First-principles data

formula  space group  system  experimental value  method  remark  result
Ge$_4$SiC  P3m1  neutral Si on the Ge site (Si$_{\mathrm{Ge}}$) (site 3 of 4), 24 atoms per supercell  -  PBEsol  -  density of states within about 0.4 eV of the Fermi level 0.118 states/eV per atom
wurtzite CdSe  P63mc  (10-10) surface, 11.2 Å film  -  PBE  doubtful: it includes the strain energy of another functional's geometry  surface energy 0.23 J/m2
β-GaS  -  sheet, 1L  -  PBE+D3(BJ)  -  mean distance to the nearest neighbour 2.344 Å; height between the outermost atoms 4.635 Å; lattice constant a 3.591 Å
HgZnF4  Cmmm  (100) surface, 7.0 Å film  -  PBEsol+D3(BJ)  -  electron affinity 6.04 eV
Ga$_2$Al$_7$P$_3$As$_6$  Cm  -  -  r2SCAN  -  theoretical band gap 1.75 eV
Sn$_3$SiGe$_5$C$_9$  P31m  -  -  PBEsol  -  energy of mixing from SnSi2C3 and SnGe2C3 in the P3m1 structure -0.901 meV/atom
BiSb$_3$Te$_6$  Cm  sheet, 1L  -  PBE+D3(BJ)  -  mean electron mass 0.10 m_e
AlYO$_3$  Imma  neutral Al on the Y site (Al$_{\mathrm{Y}}$), pure-element reservoirs, 40-atom supercell  -  optB88-vdW  doubtful: it includes the strain energy of another functional's geometry  defect formation energy 3.58 eV
CSi$_3$  R3m  (11-20)-oriented surface, t$_{film}$ = 6.8 Å  -  r2SCAN  -  theoretical band gap 0.00 eV
HgS  P6$_3$mc  (10-10)-oriented surface, t$_{film}$ = 3.6 Å  -  LDA  -  electron affinity 4.42 eV
WZ AlAs  -  (11-20)-oriented surface, t$_{film}$ = 6.0 Å  AlAs (F-43m): ionisation energy 6 eV  PBEsol  -  ionization energy 5.47 eV
Sr2CuO3  Immm  -  volume 14.54 Å³/atom (diffraction)  PBEsol  -  volume 14.2 Å³/atom